Simulation summary

PBE predicts that rock-salt ZnO (space group Fm-3m) has a computed VBM–CBM gap of 0.94 eV. When ZnO (P63mc) is measured, the band gap is 3.28 eV (powder, 300 K, photoluminescence).
PBEsol gives FePd3Cu3Al (space group P-4m2, no. 115) a heat of formation of -0.24 eV atom⁻¹.
PBEsol gives ScCdInO4 (space group R3m) a hole effective mass (harmonic mean over directions) of 2.141 mₑ.
LDA predicts that Ge3STe2 (space group I4/mmm, no. 139) has a lowest q = 0 optical phonon frequency ν_opt (minus sign if imaginary) of -132.9 cm^-1.
MACE-MPA-0 (machine-learned potential) gives NbAlN2 (space group P-3m1, no. 164) (+2.4% biaxial strain parallel to (0001), zero out-of-plane strain) (remark: without LO-TO splitting) a top zone-centre optical mode of 610 cm^-1.
PET-OMAD-S (machine-learned potential) gives Li2PtF6 (space group P4_2/mnm, no. 136) (under biaxial strain of +3% in the (001) plane) a cell volume per atom of 11.5 Å3/atom. Experimentally, unstrained Li2PtF6 (P42/mnm) has a volume of 10.93 Å³/atom (150 K, diffraction).
PBEsol gives ZrTiWSi6 (space group P2, no. 3) a density of electronic states g(E) within roughly 0.2 eV on either side of the Fermi level of 0.254 states/eV per atom.
PET-MAD-S 1.6 (machine-learned potential) predicts that ordered Mg0.4Cd0.4Hg0.2Te (space group R3m, no. 160) has an elastic stiffness c44 of 8.88 GPa.